When BeHf (space group Pm-3m, cubic) is calculated with DFT (r2SCAN), the E_form is -0.11 eV/atom. We ran hybrid DFT (HSE06) on Cs2GeI2Cl4 (space group I4/mmm, tetragonal) and found that its calculated band gap is 1.62 eV. We ran DFT (r2SCAN) on InCsH4 (space group P4/mmm, tetragonal) and found that its E_form is -0.06 eV/atom. When TaTe4I (space group P-1, triclinic) is calculated with r2SCAN+rVV10, the mass per unit volume is 6.93 g/cc, the energy relative to the most stable decomposition products is -20 meV per atom and the cohesive energy is 3.62 eV/atom. We ran r2SCAN fit to orders on MnNiYLaO6 (space group P-1, triclinic) (transition: Curie) and found that its Curie–Weiss temperature Θ_CW from exchange parameters fitted to magnetic orderings is 211 K, its width of the magnon spectrum from mapping the energies of magnetic orders onto a spin model is 109 meV and its spin-wave stiffness D from energy mapping is 88 meV Å². We ran r2SCAN+U+rVV10 on V2OF2 (space group C2/c, monoclinic) and found that its magnetization M is 0.00 μ_B/atom. In experiments on CuAlO2 (R-3m), the bulk modulus is 200 GPa (high-pressure X-ray diffraction). We ran PET-OMAD, Reuss's bound at 300 K (on a structure that the potential relaxed and DFT didn't) on copper aluminum dioxide (CuAlO2) (space group R-3m, rhombohedral) and found that its Reuss bulk modulus at 300 K from a machine-learning interatomic potential is 165 GPa. We ran DFT (PBE) on SrNaAs (space group P4/nmm, tetragonal) and found that its E_form is -0.85 eV/atom. We ran hybrid DFT (HSE06) on ZnSr2As2 (space group Cmc21, orthorhombic) and found that its calculated band gap is 1.13 eV. We ran DFT (r2SCAN) on Au2YGe2 (space group P4/nmm, tetragonal) and found that its E_form is -0.49 eV/atom. When V4Se4S5I4 (space group P4/nmm, tetragonal) is calculated with r2SCAN+rVV10, the calculated direct gap E_g^dir is 0.95 eV. We ran DFT (r2SCAN) on Th4VS5 (space group R-3m) and found that its site magnetic moment (max.) is 2.23 μ_B, its saturation magnetization is 0.11 T, its magnitude of the spin polarisation of the Fermi-level density of states is 24 % and its min(E_non-FM) − E_FM is 10 meV per magnetic atom. We ran r2SCANh on CuLi3O2 (space group Ibam, orthorhombic) and found that its magnetization M is 0.00 μ_B/atom. When ordered Hf0.8Zr0.2O2 (space group R-3m, rhombohedral) is calculated with DFT (r2SCAN), the magnetization M is 0.00 μ_B/atom. We ran HSE06+D3 on Ca2CuO3 (space group Immm) and found that its magnetization M is 0.00 μ_B/atom. Experiment gives HgBrCl (phase not stated) a density of 5.72 g/cm³. When HgBrCl (space group P212121, orthorhombic) is calculated with r2SCAN+rVV10, the mass per unit volume is 5.80 g/cc, the energy relative to the most stable decomposition products is 17 meV per atom and the cohesive energy is 1.86 eV/atom.